1T-tin diselenide
functional: PBEsol+D3(BJ)
remark: doubtful: it includes the strain energy of another functional's geometry
enthalpy of formation: -0.36 eV/atom
measured: formation enthalpy = -120 kJ/mol (298 K, thermochemical tables)